Calculated properties

At the PET-OMat-S (machine-learned potential) level, Nb2CIn MAX phase shows a lowest ω_opt(Γ) (< 0 if imaginary) of 65.21 1/cm.
According to LDA, TaNbAsP in Imm2 (-0.5% biaxial strain in the (100) plane) (remark: doubtful: the k-mesh, or the interpolation on it, may be too coarse) has a N(E) within ~0.2 eV of E_F of 0.141 states/eV per atom.
At the GGA-PBE level, Si2CGe in Cm shows a minimum distance from C to its nearest neighbors of 1.916 Å and a longest C bond length in the first coordination shell of 2.017 Å.
At the AM05 level, TiMo in Cmmm (+3.6% shear strain between [100] and [010]) shows a lowest ω_opt(Γ) (< 0 if imaginary) of 176.6 1/cm.
According to PET-OMat-S (machine-learned potential), ordered Cd0.5Zn0.5S0.5Se0.5 in P3m1 (-2.25% biaxial strain in the (0001) plane) has a strain energy of 7.372 meV per atom and an average in-plane stress (tensile positive) of -2.179 GPa.
According to GGA-PBEsol, GaBNSb in P-6m2 (remark: doubtful: it includes the strain energy of another functional's geometry) has an E_form of 0.56 eV atom⁻¹.
At the rVV10 level, RuNi2Si6 in P-3m1 shows a computed bandgap energy of 0.00 eV.
According to B3LYP, ordered Sn0.5Si0.5O2 in F-43m (at 5 GPa) has a computed min. direct gap of 5.303 eV.
According to HSE, In5GaAs6 in Cm has a computed bandgap energy of 0.41 eV.
According to GGA-PBE, Sc4In3N7 in R-3m (R-3m order with 14% unlike pairs) has a computed bandgap energy of 0.54 eV.
At the r2SCAN+D3(BJ) level, pyrochlore Lu2Zr2O7 in Fd-3m shows an E_form of -3.75 eV atom⁻¹.
At the r²SCAN level, CoW2Ge3Si3 in I4mm shows a cell volume per atom of 13.7 Å^3/atom.
At the revPBE+D3(BJ) level, LiIn in Pm-3m (on the lattice of LiPb) shows a N(E) within ~0.2 eV of E_F of 0.336 states/eV per atom, an avg. Fermi velocity v_F of 12.08 10⁵ m/s, a shear modulus (VRH average) of 14.23 GPa, a modulus of elasticity (Hill average) of 33.92 GPa, an elastic modulus C11 of 24.35 GPa and an elastic modulus C12 of 15.36 GPa.
According to PET-OMat-S (machine-learned potential), Cs2Se5 in P212121 has a cell volume per atom of 40.8 Å^3/atom.
In the lab, NiO (R-3m) shows an ordered moment of 2 μB (rhombohedral, for Ni, neutron diffraction). According to r2SCAN+rVV10, NiO in R-3m has a maximum site-projected spin moment of 1.565 Bohr magnetons.
Experimentally, TiH2 (I4/mmm) has a volume of 7.25 Å³/atom (diffraction). According to GGA-PBEsol, epsilon-TiH2 in I4/mmm has a cell volume per atom of 7.0 Å^3/atom.
According to GGA-PBE, grattarolaite (Fe3PO7) (+1.2% biaxial strain in the (0001) plane) (remark: not the ground state) has a lattice strain Δd/d_0 of the (0001) planes of -1.216 %.
According to SevenNet-l3i5+D3(BJ) (machine-learned potential), ordered Ta0.5Nb0.5Sb in Imm2 (remark: doubtful: it relaxed to a cell whose proportions differ from the given one's by over 8%) has a lowest ω_opt(Γ) (< 0 if imaginary) of 90.26 1/cm.
According to GGA-PBE, Ti4V2CN in P-3m1 has a N(E) within ~0.2 eV of E_F of 1.161 states/eV per atom.
According to MACE-MPA-0 (machine-learned potential), MnCrAl2 in Fm-3m has an E_form of -0.13 eV atom⁻¹.
At the GGA-PBEsol level, ordered YSc0.5In0.5N2 in Cm (+2% biaxial strain in the (001) plane) (remark: without LO-TO splitting) shows a highest-frequency Γ mode without LO–TO splitting of 585 1/cm.
At the GGA-PBE level, NaCoO2 in Pmmn (+2% uniaxial strain along [001], other dimensions held) shows a maximum site-projected spin moment of 1.598 Bohr magnetons, a strain energy of 2.140 meV per atom and an axial stress under uniaxial loading (tensile positive) of 3.527 GPa.
According to GGA-PBEsol, BaLaCo2O6 in P4/mmm has a cell volume per atom of 11.2 Å^3/atom.
According to GGA-PBEsol, YLuP4C4 in P4/m has a computed bandgap energy of 0.00 eV.